{"compound": "Co2Ag2AlAs", "space_group": "P3m1", "system": "+1.5% uniaxial strain along [0001]", "method": "PBE", "cell parameter a [Å]": 4.031, "unit-cell edge length c [Å]": 6.615, "crystallographic density D_x [g/cc]": 7.767, "mean nearest-neighbour distance [Å]": 2.440, "shortest Al nearest-neighbour distance [Å]": 2.332, "longest center-to-vertex distance in the Al coordination polyhedron [Å]": 2.332}
{"compound": "In5GaAlN7", "space_group": "R3m", "system": "-2.4% biaxial strain in the (0001) plane", "method": "PBE", "cell parameter a [Å]": 3.369, "unit-cell edge length c [Å]": 60.44, "crystallographic density D_x [g/cc]": 6.448, "mean nearest-neighbour distance [Å]": 2.050, "shortest Al nearest-neighbour distance [Å]": 1.871, "longest center-to-vertex distance in the Al coordination polyhedron [Å]": 2.021}
{"compound": "Cr1 N1", "space_group": "I4/mmm", "system": "[110] axis strained uniaxially by -0.8%", "method": "PBE", "cell parameter a [Å]": 2.922, "unit-cell edge length c [Å]": 4.123, "crystallographic density D_x [g/cc]": 6.226, "mean nearest-neighbour distance [Å]": 2.056, "shortest Cr nearest-neighbour distance [Å]": 2.056, "longest center-to-vertex distance in the Cr coordination polyhedron [Å]": 2.076, "experiment": "unstrained Cr1 N1 (fcc, Fm-3m): density = 6.12 g/cm³"}
{"compound": "Al1 B1 N2", "space_group": "P-4m2", "system": "-3.6% (001) biaxial strain", "method": "LDA", "cell parameter a [Å]": 2.677, "unit-cell edge length c [Å]": 4.195, "crystallographic density D_x [g/cc]": 3.636, "mean nearest-neighbour distance [Å]": 1.651, "shortest Al nearest-neighbour distance [Å]": 1.815, "longest center-to-vertex distance in the Al coordination polyhedron [Å]": 1.815}
{"compound": "Cl3 Ni1 Rb1", "space_group": "P63/mmc", "method": "PBE", "cell parameter a [Å]": 7.111, "unit-cell edge length c [Å]": 5.977, "crystallographic density D_x [g/cc]": 3.178, "mean nearest-neighbour distance [Å]": 2.643, "shortest Ni nearest-neighbour distance [Å]": 2.414, "longest center-to-vertex distance in the Ni coordination polyhedron [Å]": 2.414, "experiment": "a = 6.93, c = 5.89 Å (20 K, indexing of a neutron Laue pattern)"}
{"compound": "In2 S6 Zn3", "space_group": "P3m1", "system": "+3.6% (0001) biaxial strain", "method": "PBE+D3(BJ)", "cell parameter a [Å]": 4.003, "unit-cell edge length c [Å]": 17.54, "crystallographic density D_x [g/cc]": 4.217, "mean nearest-neighbour distance [Å]": 2.406, "shortest In nearest-neighbour distance [Å]": 2.456, "longest center-to-vertex distance in the In coordination polyhedron [Å]": 2.701, "experiment": "unstrained In2 S6 Zn3 (P3m1): a = 3.87, c = 18.9 Å (X-ray diffraction); unstrained In2 S6 Zn3 (hexagonal): density = 4.23 g/cm³"}
{"compound": "AlB5N6", "space_group": "R32", "system": "+2% biaxial strain in the (0001) plane", "method": "PBE+D3(BJ)", "cell parameter a [Å]": 4.617, "unit-cell edge length c [Å]": 19.34, "crystallographic density D_x [g/cc]": 2.303, "mean nearest-neighbour distance [Å]": 1.516, "shortest Al nearest-neighbour distance [Å]": 1.764, "longest center-to-vertex distance in the Al coordination polyhedron [Å]": 1.764}
{"compound": "Al2 Ga1 In1 N4", "space_group": "P3m1", "method": "LDA", "cell parameter a [Å]": 3.200, "unit-cell edge length c [Å]": 10.50, "crystallographic density D_x [g/cc]": 5.255, "mean nearest-neighbour distance [Å]": 1.916}
{"compound": "matlockite-type CaHBr", "system": "-1% (001) biaxial strain", "method": "PBE+D3(BJ)", "cell parameter a [Å]": 3.786, "unit-cell edge length c [Å]": 7.921, "crystallographic density D_x [g/cc]": 3.539, "mean nearest-neighbour distance [Å]": 2.521, "shortest Ca nearest-neighbour distance [Å]": 2.287, "longest center-to-vertex distance in the Ca coordination polyhedron [Å]": 2.287, "experiment": "unstrained CaHBr (PbClF type, P4/nmm): density = 3.38 g/cm³ (298 K); unstrained CaHBr (PbFCl type, P4/nmm): a = 3.85, c = 7.859 Å"}
{"compound": "O3 Sb1 V1", "space_group": "Cc", "method": "PBE+U", "cell parameter a [Å]": 9.876, "lattice parameter b [Å]": 5.716, "unit-cell edge length c [Å]": 5.877, "β (conventional cell) [°]": 124.0}
{"compound": "Cu2 La1", "space_group": "P6/mmm", "method": "PBE", "cell parameter a [Å]": 4.338, "unit-cell edge length c [Å]": 3.838, "crystallographic density D_x [g/cc]": 7.061, "mean nearest-neighbour distance [Å]": 2.722, "experiment": "a = 4.346, c = 3.807 Å (diffraction)"}
{"compound": "Ge4 Pd3 Pt1", "space_group": "Pm", "system": "-2% (001) biaxial strain", "method": "PBEsol", "cell parameter a [Å]": 5.605, "lattice parameter b [Å]": 3.547, "unit-cell edge length c [Å]": 6.311, "crystallographic density D_x [g/cc]": 10.65, "mean nearest-neighbour distance [Å]": 2.471, "shortest Pt nearest-neighbour distance [Å]": 2.471}
{"compound": "hcp Ru", "space_group": "P63/mmc", "method": "PBEsol", "cell parameter a [Å]": 2.690, "unit-cell edge length c [Å]": 4.250, "crystallographic density D_x [g/cc]": 12.60, "mean nearest-neighbour distance [Å]": 2.632, "shortest interatomic distance involving Ru [Å]": 2.632, "experiment": "a = 2.706, c = 4.282 Å (close-packed hexagonal), density = 12.4 g/cm³ (hcp, 298 K)"}
{"compound": "Ca1 F7 H1 Sr3", "space_group": "Amm2", "method": "PBEsol", "cell parameter a [Å]": 4.026, "lattice parameter b [Å]": 8.023, "unit-cell edge length c [Å]": 11.38, "crystallographic density D_x [g/cc]": 3.947, "mean nearest-neighbour distance [Å]": 2.419}
{"compound": "Ag3 Ca2 Ga3", "space_group": "Pm", "system": "+1.5% (010) biaxial strain", "method": "PBE", "cell parameter a [Å]": 6.028, "lattice parameter b [Å]": 4.433, "unit-cell edge length c [Å]": 7.212, "crystallographic density D_x [g/cc]": 5.806, "mean nearest-neighbour distance [Å]": 2.884, "shortest Ca nearest-neighbour distance [Å]": 3.185}
{"compound": "Al1 Ga1 O3", "space_group": "Cm", "system": "+2% (100) biaxial strain", "method": "PBE", "cell parameter a [Å]": 11.96, "lattice parameter b [Å]": 3.072, "unit-cell edge length c [Å]": 5.909, "crystallographic density D_x [g/cc]": 4.577, "mean nearest-neighbour distance [Å]": 1.853, "shortest O nearest-neighbour distance [Å]": 1.805}
{"compound": "Zn2As2O7", "space_group": "C2/m", "system": "-1.2% biaxial strain in the (010) plane", "method": "PBE", "cell parameter a [Å]": 6.695, "lattice parameter b [Å]": 8.734, "unit-cell edge length c [Å]": 4.817, "crystallographic density D_x [g/cc]": 4.788, "mean nearest-neighbour distance [Å]": 1.774, "shortest As nearest-neighbour distance [Å]": 1.708}
{"compound": "Ba1 O9 Sn1 Sr2 Ti2", "space_group": "P3m1", "system": "+1% (11-20) biaxial strain", "method": "PBE", "cell parameter a [Å]": 5.721, "unit-cell edge length c [Å]": 7.051, "crystallographic density D_x [g/cc]": 5.621, "mean nearest-neighbour distance [Å]": 2.129, "shortest Ba nearest-neighbour distance [Å]": 2.827, "longest center-to-vertex distance in the Ba coordination polyhedron [Å]": 2.969}
{"compound": "NiSi3P4", "space_group": "I-42m", "system": "+3% uniaxial strain along [110]", "method": "LDA", "cell parameter a [Å]": 5.214, "unit-cell edge length c [Å]": 10.17, "crystallographic density D_x [g/cc]": 3.208, "mean nearest-neighbour distance [Å]": 2.185, "shortest Ni nearest-neighbour distance [Å]": 2.136, "longest center-to-vertex distance in the Ni coordination polyhedron [Å]": 2.142, "experiment": "unstrained NiSi3P4 (tetragonal famatinite type, I-42m): a = 5.155, c = 10.345 Å (300 K, powder XRD)"}
{"compound": "Ge3 Si5", "space_group": "Amm2", "method": "PBEsol", "cell parameter a [Å]": 3.903, "lattice parameter b [Å]": 7.798, "unit-cell edge length c [Å]": 11.02, "crystallographic density D_x [g/cc]": 3.550, "mean nearest-neighbour distance [Å]": 2.372, "shortest Ge nearest-neighbour distance [Å]": 2.388}
{"compound": "CsKCl2", "space_group": "R-3m", "method": "PBEsol", "cell parameter a [Å]": 4.626, "unit-cell edge length c [Å]": 22.97, "crystallographic density D_x [g/cc]": 2.842, "mean nearest-neighbour distance [Å]": 3.232, "shortest Cs nearest-neighbour distance [Å]": 3.406, "longest center-to-vertex distance in the Cs coordination polyhedron [Å]": 3.406}
{"compound": "Al6 Co2 Cu1 Ni3", "space_group": "Cm", "method": "PBE", "cell parameter a [Å]": 12.22, "lattice parameter b [Å]": 4.100, "unit-cell edge length c [Å]": 7.074, "crystallographic density D_x [g/cc]": 5.921, "mean nearest-neighbour distance [Å]": 2.474, "β (conventional cell) [°]": 124.8}
{"compound": "TaSiC2", "space_group": "P63mc", "system": "-1.5% uniaxial strain along [1-100]", "method": "PBEsol", "cell parameter a [Å]": 3.158, "unit-cell edge length c [Å]": 11.08, "crystallographic density D_x [g/cc]": 8.013, "mean nearest-neighbour distance [Å]": 1.945, "shortest Ta nearest-neighbour distance [Å]": 2.033, "longest center-to-vertex distance in the Ta coordination polyhedron [Å]": 2.156}
{"compound": "Chevrel-phase NaMo6Se8", "system": "+2.4% (0001) biaxial strain", "method": "PBEsol", "cell parameter a [Å]": 9.702, "unit-cell edge length c [Å]": 11.60, "crystallographic density D_x [g/cc]": 6.485, "mean nearest-neighbour distance [Å]": 2.537, "shortest Mo nearest-neighbour distance [Å]": 2.508, "longest center-to-vertex distance in the Mo coordination polyhedron [Å]": 2.722, "experiment": "unstrained NaMo6Se8 (R-3): a = 9.572, c = 11.716 Å (300 K, diffraction)"}